DFT results

At the DFT-r2SCAN level, the (100) surface of CaSnO3 (Pnma) (ending in 2 O over Ca, from the bulk band edges) shows an ionization potential (IP) of 7.27 eV. Experiment gives CaSnO3 (Pnma) an ionisation energy of 8.305 eV (film, 12 nm, in situ UPS).
According to DFT-HSE06, a (0001)-oriented paraelectric barium aluminum oxide surface (BaO-terminated, with Al beneath, from the bulk band edges) has an ionization potential (IP) of 6.11 eV.